First-principles data

rVV10 run on 1T-VSe₂, Al substitutional on vanadium, 1/9 substitution finished: ΔE_sub = 0.52 eV
HSE06 run on intermetallic PdNi₃ [C2/m], (010) face, 6.4 Å thick film (remark: doubtful: it includes the strain energy of another functional's geometry) finished: surface formation energy = 1.72 J/m2
r²SCAN+rVV10 run on Mg₁₄SiSb [P6̄m2], neutral O interstitial, calculated in a cell of 32 atoms finished: density of electronic states g(E) within roughly 0.4 eV on either side of the Fermi level = 0.320 states/eV per atom
BEEF-vdW run on Mg4Zr4Pd3Pt5 [Cm] finished: computed E_gap = 0.00 eV
PBEsol+DMFT run on Cu2Mn2Ga2Se5S [P1] (remark: not the ground state) finished: largest screened d-shell local moment in the paramagnetic phase = 4.759 μ_B, largest instantaneous d-electron local moment = 4.785 μ_B
PBEsol+D3 run on SnGeSb4Te8 [Pm], sheet, 1 layer (remark: doubtful) finished: electron affinity χ = 5.00 eV
TM run on NbMoO4 [I-4m2], neutral Mo vacancy, 30-atom cell, from the pure elements (remark: doubtful: it includes the strain energy of another functional's geometry) finished: defect formation enthalpy ΔHf = 1.46 eV
HSE06 run on silver gallium telluride AgGaTe₂ [P2₁/c], (100) face, 7.6 Å thick film finished: computed min. direct gap = 2.425 eV; vs experiment: bulk AgGaTe2 (I-42d): band gap = 1.32 eV
r²SCAN+rVV10 run on lanthanum iron aluminum oxide LaFeAl₂O₆ [R3], neutral Al vacancy (site 1 of 2), 40-atom simulation cell, with respect to the elemental phases (remark: not the ground state) finished: defect formation enthalpy ΔHf = 10.02 eV
PBEsol run on Zn₃CdGa₂N₂O₄ [P1] finished: E_form = -1.11 eV atom⁻¹
PBEsol run on zinc telluride ZnTe [P6₄22], Ti substitutional on Zn, 1/12 substitution finished: ΔE_sub = 0.57 eV
r²SCAN run on intermetallic MgAu₈Al₂ [P1̄], neutral Mg on the Al site, 33-atom simulation cell, with respect to the elemental phases finished: defect formation enthalpy ΔHf = -0.03 eV
r²SCAN+D3(BJ) run on CdGa₂GeO₆ [C2/c], (001) face, 10.5 Å thick film (remark: doubtful: it includes the strain energy of another functional's geometry) finished: surface formation energy = 1.21 J/m2
optPBE-vdW run on Ti₃NTe [Cmcm], neutral Te on the Ti site (site 1 of 2), calculated in a cell of 30 atoms finished: density of electronic states g(E) within roughly 0.4 eV on either side of the Fermi level = 0.684 states/eV per atom
SOGGA11 run on tungsten germanide WGe₂ [I4/mmm], Sn substitutional on W, 1/9 substitution finished: ΔE_sub = 2.90 eV
BEEF-vdW run on magnesium iridium zinc boride Mg₂Ir₅ZnB₂ [P4/mbm], neutral B on the Mg site, calculated in a cell of 40 atoms finished: density of electronic states g(E) within roughly 0.4 eV on either side of the Fermi level = 0.352 states/eV per atom